Computed values

1. orthorhombic Ti3In (Pmmn): HSE06 density of states within about 0.2 eV of the Fermi energy 0.542 states/eV per atom
2. hexagonal Zr3ZnPtNiAl3 (P-6): HSEsol+SOC (remark: doubtful: the average over energy may be far from the value at the Fermi level itself, and can even change the other way) density of states within about 0.2 eV of the Fermi energy 0.337 states/eV per atom
3. hexagonal MgZnY (P-62m): WC density of states within about 0.2 eV of the Fermi energy 0.995 states/eV per atom
4. delafossite CuGaO2 (R-3m): PBEsol (remark: without LO-TO splitting) highest phonon wavenumber at q = 0 (without LO–TO splitting) 705 cm-1; vs experiment: highest zone-centre phonon 729 cm⁻¹ (rhombohedral delafossite, Raman spectroscopy)
5. monoclinic Co3IrGe4 (Pm): PET-OMat-S (machine-learned potential) (remark: doubtful: it relaxed to a cell whose proportions differ from the given one's by over 8%) B0 154 GPa
6. monoclinic Cu2HgGeTe2SSe (Cm), +1.2% uniaxial strain along [001]: LDA calculated band-gap energy 0.0 eV
7. ZnGa2Se3Te (P1): r2SCAN directional harmonic mean hole mass ⟨1/mh*⟩⁻¹ 0.311 mₑ, highest Gamma-point phonon wavenumber of the calculated cell 243.5 cm-1
8. monoclinic In2GaP2As (Cm): PBEsol (remark: without LO-TO splitting) highest phonon wavenumber at q = 0 (without LO–TO splitting) 348 cm-1
9. cubic ordered Sr0.75Ca0.25S (Pm-3m): rSCAN calculated band-gap energy 2.8 eV
10. tetragonal Zr5GeTa2C2 (I4/mmm): PBEsol density of states within about 0.4 eV of the Fermi energy 0.833 states/eV per atom, Voigt–Reuss–Hill shear modulus 57.58 GPa, isotropic Young's modulus in the Voigt–Reuss–Hill (VRH) scheme 153.1 GPa, highest Gamma-point phonon wavenumber of the calculated cell 615.9 cm-1, Voigt-Reuss-Hill Poisson ratio ν_VRH 0.330, isotropic aggregate VP 5.106 km/s
11. CaInCl3 (Cmcm): LDA polycrystalline shear wave velocity 1.870 km/s, Debye temperature derived from elastic moduli 211.0 K
12. orthorhombic Ga3GeSe2 (Immm): PET-OMAD-S (machine-learned potential) B0 62 GPa
13. hexagonal YNi3Zn2 (P6/mmm), on the lattice of YNi3Cu2: r2SCAN density of states within about 0.2 eV of the Fermi energy 0.515 states/eV per atom, maximum local spin moment 0.000 μB
14. tetragonal Ti2InAlC (P4/mmm): PET-OMAD-S (machine-learned potential) (remark: without LO-TO splitting) highest phonon wavenumber at q = 0 (without LO–TO splitting) 745 cm-1
15. tetragonal CaZr2Pd2 (I4/mmm): HSE06 B0 88 GPa
16. orthorhombic ordered Mg0.25Zn0.75S0.75Te0.25 (Pmn2_1): HSE06 (remark: without LO-TO splitting) highest phonon wavenumber at q = 0 (without LO–TO splitting) 345 cm-1